Calculated properties

Sr2Ca4TeSe5 [C2], +2.25% shear strain between [100] and [010] by DFT-PBEsol -> energy relative to the unstrained cell 1.319 meV/atom, shear stress 0.677 GPa
BAl3P3As [Pmm2] by PET-OMat-S (machine-learned potential) (remark: without LO-TO splitting) -> highest zone-center phonon frequency 619 cm-1
Ge6SiC [R3m], -0.5% strain applied along the [0001] axis by GFN1-xTB (tight binding) -> volume 21.1 Å³/atom
NbAg2Au [I4/mmm] by DFT-PBEsol -> density 12.52 g/cm³, mean distance to the nearest neighbour 2.823 Å, lattice constant a 4.246 Å, lattice constant c 7.441 Å, mean distance from the Nb site to its 12 nearest neighbours 2.883 Å
GaCl [Cmcm], +0.8% strain applied along the [001] axis by optB88-vdW -> lowest optical phonon at the zone centre (negative if imaginary) 48.12 cm⁻¹
NiZrF6 [Fm-3m], +1.5% biaxial strain in the (001) plane by hybrid DFT (HSE06) -> calculated band gap 6.26 eV
In5N2P2As [R3m], (0001)-plane biaxial strain: +2.4% by r²SCAN+SOC -> density of states within about 0.2 eV of the Fermi level 0.066 states/eV per atom
ScGa5N6 [Cm] by DFT-PBEsol -> mean electron effective mass 0.21 m_e
PdInSn [P63mc] by DFT (r2SCAN) -> density of states within about 0.2 eV of the Fermi level 0.347 states/eV per atom, Drude plasma energy (mean over directions) 6.544 eV, Drude plasma energy (in the basal plane) 7.018 eV, Drude plasma energy (along c) 5.476 eV, resistivity times mean free path, ρλ (mean over directions) 12.21 10⁻¹⁶ Ω m², resistivity times mean free path, ρλ (in the basal plane) 10.74 10⁻¹⁶ Ω m²
YZrIr2Al [I-4m2], -2.4% strain applied along the [001] axis by hybrid DFT (HSE06) (remark: doubtful) -> energy relative to the unstrained cell 5.374 meV/atom
Mg2Pd3Si [R-3m] by DFT-PBEsol -> bulk modulus 134 GPa
SrRh3Zn2 [P6/mmm] by optB88-vdW -> formation energy -0.46 eV/atom
L12 NbRu3 by DFT (LDA) -> volume 14.0 Å³/atom
InGa2BSb3P [Cm] by DFT-PBEsol (remark: without LO-TO splitting) -> highest zone-center phonon frequency 583 cm-1
HfPt [P4/nmm] by SOGGA -> formation energy -0.87 eV/atom; vs experimental value: HfPt (Cmcm): formation enthalpy = -226 kJ/mol (experimental value quoted from Gachon et al.)
In5GaAs3P3 [P3m1] by BEEF-vdW -> calculated band gap 0.00 eV